Calculated properties

| Compound | Space group | System | Functional | Volume [Å³/atom] | experiment |
|---|---|---|---|---|---|
| In3N2P | Cmc21, no. 36 | - | r2SCAN meta-GGA | 18.4 | - |
| ordered GaAs0.4Sb0.6 | R3m, no. 160 | biaxially strained by +1.5% in the (0001) plane | DFT (PBEsol) | 26.8 | - |
| C14H14I6Sn | Cc, no. 9 | external pressure of 3 GPa | r2SCAN meta-GGA | 14.1 | C14H14I6Sn (Cc) at ambient pressure: volume 16.88 Å³/atom (300 K, diffraction) |
| CrCoPt6 | P4mm, no. 99 | biaxially strained by +2% in the (001) plane | r2SCAN meta-GGA | 14.9 | - |